Calculated properties

- SrPd₆Al₄ in P6̄m2: r²SCAN V/N 17 A^3/atom
- Sb₂CNS₃F₁₁ in P1̄: r2SCAN+rVV10 V/N 16 A^3/atom; vs experiment: volume = 17.04 Å³/atom (123 K, diffraction)
- Li4Co3Sn3Sb2O16 in Cm: r2SCAN+U V/N 11 A^3/atom
- C₁₃H₁₄BrCuN₃O₆ in P1̄: r2SCAN+rVV10 V/N 10 A^3/atom